At the r2SCAN+D3(BJ) level, TiMoSSe3 (P3m1) (+0.8% biaxial strain in the (0001) plane) shows a mean atomic volume of 20.8 Å³ per atom.

According to HSE, HfZr4 (Immm) has a mean atomic volume of 23.0 Å³ per atom.

According to PET-OMAD-S (machine-learned potential), rhombohedral La₄Cd₃Ga (R3̄m) has a mean atomic volume of 28.0 Å³ per atom.

At the GGA-PBEsol level, orthorhombic TaPdIn (Cmcm) shows a mean atomic volume of 17.3 Å³ per atom.

According to HSE, cubic Cs₂SrCaI₆ (Fm3̄m) has a mean atomic volume of 50.5 Å³ per atom.

According to r2SCAN+D4, trigonal Ag₃Te₂ (P3̄m1) has a mean atomic volume of 24.2 Å³ per atom.

At the MACE-MPA-0 (machine-learned potential) level, tetragonal TiPt₆Pd (P4/mmm) shows a mean atomic volume of 15.5 Å³ per atom.

According to r2SCAN+D3(BJ), trigonal Zr₃SSe₅ (P3m1) (at 1 gigapascals) has a mean atomic volume of 24.3 Å³ per atom.

At the HSE level, tetragonal CrSi₂ (P4/mmm) (remark: not the ground state) shows a mean atomic volume of 13.5 Å³ per atom. As measured, CrSi2 (P6422) has a volume of 12.02 Å³/atom (diffraction).

According to GGA-PBEsol, orthorhombic CsRbAu₂O₄ (Amm2) (at 3 gigapascals) has a mean atomic volume of 19.8 Å³ per atom.

According to PET-MAD-S 1.6 (machine-learned potential), tetragonal BaZnGa₂Al (I4̄m2) has a mean atomic volume of 22.2 Å³ per atom.

At the r²SCAN level, tetragonal CrV₂ScN (P4/mmm) (remark: doubtful: the cells may be in different spin or electronic states, so their differences needn't come from the stated change) shows a mean atomic volume of 12.7 Å³ per atom.

According to r2SCAN-L, Cu3Ni (I4/mmm) has a mean atomic volume of 11.4 Å³ per atom.

At the r²SCAN level, WC-type ZrTe ((101̄0) in-plane biaxial strain of +1.6%) shows a mean atomic volume of 24.7 Å³ per atom. As measured, unstrained ZrTe (P-6m2) has a volume of 23.68 Å³/atom (diffraction).

According to PET-OMAD-S (machine-learned potential), ScRuZn2 (I4/mmm) has a mean atomic volume of 14.7 Å³ per atom.

According to GGA-PBEsol, scheelite-type SrMoO₄ ((001) in-plane biaxial strain of +1.5%) has a mean atomic volume of 14.6 Å³ per atom. Experimentally, unstrained SrMoO4 (I41/a) has a volume of 14.64 Å³/atom (298 K, diffraction).

According to r²SCAN, orthorhombic FeRuB₂ (Imm2) has a mean atomic volume of 9.4 Å³ per atom.

According to GGA-PBEsol, Hf4InPC2 (P-6m2) has a mean atomic volume of 16.0 Å³ per atom.

At the PET-OMAD-S (machine-learned potential) level, tetragonal Mg₃Zn₂Te₅ (I4̄m2) (uniaxial strain ε = +2.25% along [001]) shows a mean atomic volume of 31.3 Å³ per atom.

According to r²SCAN, orthorhombic LiZr₃ (Cmcm) has a mean atomic volume of 22.0 Å³ per atom.

According to GGA-PBEsol, OsGa3 (P42/mnm) (at 3 GPa) has a mean atomic volume of 17.3 Å³ per atom.

At the HSE03 level, hexagonal Nd₂AuZnSi₂ (P6̄m2) (at 4 gigapascals) (remark: doubtful: the run may have ended in a false, metastable or unconverged electronic or spin state) shows a mean atomic volume of 21.7 Å³ per atom.

At the TM level, trigonal B₄N₂PAs (P3m1) shows a mean atomic volume of 9.1 Å³ per atom.

According to GGA-PBEsol, orthorhombic GaHI (Immm) has a mean atomic volume of 28.6 Å³ per atom.